Calculated properties

| formula | space group | system | method | remark | result | measured |
|---|---|---|---|---|---|---|
| TiSnS4 | - | nanosheet | HSE06 | - | calculated lowest direct bandgap 1.652 eV | - |
| ScInAl2O6 | P-3m1 | -2% uniaxial strain along [11-20] | PBEsol | - | length of lattice vector a 3.241 angstrom; lattice parameter c 11.76 angstrom; density ρ 4.872 g cm⁻³; average nearest-neighbor distance 1.921 angstrom; minimum distance from Al to its nearest neighbors 1.855 angstrom; maximum distance from Al to its first-shell neighbors 1.893 angstrom | - |
| cesium lead chloride (CsPbCl3) | Pm-3m | on the lattice of CsPbBr3 | PET-OMat-S (machine-learned potential) | without LO-TO splitting | ω_max(Γ) 73 cm^-1 | - |
| Cd4Hg2SSe5 | P3m1 | -1% uniaxial strain along [0001] | LDA | - | volume 26.7 A^3/atom | - |
| ordered W0.5Mo0.5SeTe | P2_1/m | +2.25% uniaxial strain along [100] | PBE+D3(BJ) | - | maximum distance from Se to its first-shell neighbors 2.553 angstrom; mean strain normal to the load axis -0.797 % | - |
| Bi3SbS6 | R3m | - | SevenNet-0+D3(BJ) (machine-learned potential) | - | c44 13.46 GPa; Poisson's ratio (Hill) 0.326 | - |
| ordered In0.5Ga0.5N | P3m1 | - | GW (G₀W₀@LDA) | - | calculated energy gap 0.82 eV | In0.5Ga0.5N (alloy, wurtzite, P63mc): band gap 1.75 eV (film, 295 K, optical absorption) |
| ThInTe | P4/nmm | - | r²SCAN | - | volume 29.8 A^3/atom | - |
| Pb4C3Ge | Amm2 | - | r2SCAN+rVV10 | doubtful: it includes the strain energy of another functional's geometry | formation energy 1.27 eV atom⁻¹ | - |
| Cu2Sb-type manganese aluminum germanide | - | - | PBE | - | volume 15.0 A^3/atom | volume 15.15 Å³/atom (diffraction) |
| ordered In0.25Al0.75P0.5As0.5 | P3m1 | - | optB88-vdW | - | volume 23.6 A^3/atom | - |
| GaAl2As3 | P3m1 | +0.5% biaxial strain in the (0001) plane | SevenNet-0 (machine-learned potential) | - | volume 23.7 A^3/atom | - |
| GeSiO4 | I-4 | +1.2% biaxial strain in the (110) plane | revTPSS | - | calculated energy gap 5.12 eV | - |
| MnFeAs | P-62m | +0.75% biaxial strain in the (10-10) plane | PBE | - | lattice parameter c 3.363 angstrom; density ρ 7.821 g cm⁻³; minimum distance from Fe to its nearest neighbors 2.357 angstrom; maximum distance from Fe to its first-shell neighbors 2.402 angstrom; relative change in the (10-10) interplanar spacing -0.693 % | unstrained MnFeAs (P-62m): a = 6.263, c = 3.544 Å (diffraction) |
| La4InSnSi4 | P4/m | - | PBE | without LO-TO splitting | ω_max(Γ) 369 cm^-1 | - |
| ordered Hf0.25Zr0.25Ti0.5N | Cm | +3% uniaxial strain along [010] | PET-MAD-S 1.6 (machine-learned potential) | - | strain energy 8.921 meV/atom; tension-positive uniaxial stress 8.892 GPa | - |
| LaLuIn2O6 | I-42m | on the lattice of LaLuSc2O6 | HSE03 | - | calculated lowest direct bandgap 3.797 eV | - |
| Li2TaSbO6 | P4/m | - | LDA | - | calculated lowest direct bandgap 2.356 eV | - |
| SnPt2S6 | P-3m1 | - | PBE | doubtful: the gap is so narrow that the bands may be inverted | electron band mass 0.59 m_0 | - |
| gallium antimonide (GaSb) | - | - | optB88-vdW | - | arithmetic mean of the Voigt and Reuss shear moduli 27.75 GPa; E_VRH 69.16 GPa; c11 71.74 GPa; c12 32.22 GPa; c44 34.85 GPa; Poisson's ratio (Hill) 0.246 | shear modulus 35.4 GPa (zincblende, isotropic polycrystal average), Young's modulus 85 GPa (polycrystal, 298 K), C11 88.4 GPa (cubic, single crystal), C12 40.33 GPa (298 K, ultrasonic wave velocities), C44 43.3 GPa (cubic, 298 K), Poisson's ratio 0.3 (sphalerite) |
| BaSn3O4 | - | nanosheet, on the lattice of PbSn3O4 | r2SCAN+D3(BJ) | doubtful | electron affinity 3.72 eV | - |
| Ti5Nb2N7 | C2/m | C2/m order with 48% unlike pairs | PBE | - | formation energy -1.51 eV atom⁻¹ | - |
| Sr2SnTiO6 | Fm-3m | at 5 GPa | PBEsol | doubtful | direction-averaged hole mass m_h (harmonic mean) 1.051 m_0 | - |
| CoAg2Cu | R3m | - | PET-OMat-S (machine-learned potential) | - | formation energy 0.24 eV atom⁻¹ | - |